formula; symmetry; system; functional; remark; result; lab value
SrZrBi2O8; C2/m; -; hybrid DFT (HSE06); -; lowest optical phonon at the zone centre (negative if imaginary) 78.00 cm⁻¹; -
rhenium nitride tetrachloride; I4; under 4 GPa; r2SCAN+rVV10; -; volume 19.6 Å³ per atom; -
SrCaNCl; R-3m; -; evGW@r2SCAN; -; calculated smallest direct gap 3.941 eV; -
In2SeI4; I4/mmm; -; DFT (r2SCAN); without LO-TO splitting; highest zone-center phonon frequency 134 cm⁻¹; -
Na2MoBr6; R-3; -; r2SCAN+rVV10; -; "lattice constant a 7.032 Å; lattice constant c 17.87 Å; density 4.044 g/cm³; mean distance to the nearest neighbour 2.632 Å; shortest distance from Br to its first shell of neighbours 2.555 Å; longest distance from Br to its first shell of neighbours 2.948 Å"; -
KSbS2; C2/c; uniaxially strained by +1.5% along [010]; B1WC; -; calculated smallest direct gap 2.486 eV; unstrained KSbS2 (C2/c): band gap = 1.67 eV (polycrystal, 300 K, database entry flagged as not calculated)
TaV3Ga2C2; P3m1; -; r2SCAN+SOC; -; formation energy -0.59 eV per atom; -
MoPt2Co; P4/mmm; -; hybrid DFT (HSE06); doubtful: differences from other cells or methods may come from unequal k-meshes, smearings or other settings; "shear modulus (Hill average) 124.3 GPa; Young's modulus (Hill average) 316.2 GPa; elastic constant C11 515.4 GPa; elastic constant C12 50.00 GPa; elastic constant C13 145.9 GPa; elastic constant C33 368.6 GPa"; -
LiMg2AlSe4; I-4; -; optB88-vdW; -; "elastic constant C33 56.78 GPa; elastic constant C44 24.40 GPa; Poisson's ratio (Hill average) 0.318; longitudinal speed of sound in a polycrystal 4.520 km/s; transverse speed of sound in a polycrystal 2.335 km/s; elastic Debye temperature 265.4 K"; -
WCoIr; Imm2; -; DFT (r2SCAN); without LO-TO splitting; highest zone-center phonon frequency 226 cm⁻¹; -
KBiF4; I41/amd; -; DFT (r2SCAN); -; mean electron effective mass 1.14 electron masses; -
RhAl3; Pmmn; -; DFT (LDA); doubtful: it includes the strain energy of another functional's geometry; energy relative to the P63/mmc structure 71.20 meV/atom; -
tin(II) oxide; Pmn21; shear strain of +1.2% between the [100] and [001] directions; r2SCAN+rVV10; -; "energy relative to the unstrained cell 0.244 meV/atom; shear stress 0.351 GPa"; -
half-Heusler LiMgBi; F-43m; -; PET-OMAD-S (machine-learned potential); -; "longitudinal speed of sound in a polycrystal 3.355 km/s; transverse speed of sound in a polycrystal 2.004 km/s; elastic Debye temperature 223.9 K"; -
AuPS2; Cm; -; HSE06+D3; -; "lattice constant a 11.66 Å; lattice constant b 3.582 Å; lattice constant c 4.312 Å; density 5.501 g/cm³; mean distance to the nearest neighbour 2.080 Å; β of the conventional cell 101.8 °"; -
Tl4H4TeSe3; P1; -; r2SCAN+D3(BJ); -; energy of mixing from TlHSe and TlHTe in the P-1 structure 3.570 meV/atom; -
Li2BaSnTe2Se2; Fmm2; on the lattice of Li2SrSnTe2Se2; DFT (r2SCAN); -; static dielectric constant 10.4; -
Sc2CuGa3; P3m1; -; hybrid DFT (HSE06); -; bulk modulus 91 GPa; -
MnCo3Ga4; P4/mmm; -; DFT (r2SCAN); doubtful: the cells may be in different spin or electronic states, so their differences needn't come from the stated change; lowest optical phonon at the zone centre (negative if imaginary) 85.96 cm⁻¹; -
ZrIn3; I4/mmm; -1.2% biaxial strain in the (001) plane; DFT (PBEsol); -; lowest optical phonon at the zone centre (negative if imaginary) 78.13 cm⁻¹; -
Ni3CuAl2; P3m1; -; EAM (force field); doubtful: it relaxed to a cell whose proportions differ from the given one's by over 8%; "elastic constant C44 33.36 GPa; Poisson's ratio (Hill average) 0.313; longitudinal speed of sound in a polycrystal 4.580 km/s; transverse speed of sound in a polycrystal 2.391 km/s; elastic Debye temperature 340.7 K"; -
disilver selenide; P-3m1; -; PBEsol+SOC; -; calculated band gap 0.00 eV; Ag2Se (P212121): band gap = 0.15 eV
CGe2Si5; P3m1; -; GFN1-xTB (tight binding); -; density of states within about 0.2 eV of the Fermi level 0.096 states/eV per atom; -
ScAlN2; Pmc21; +0.75% uniaxial strain along [010]; DFT (PBEsol); doubtful; "lattice constant b 6.147 Å; mean transverse strain -0.513 %"; -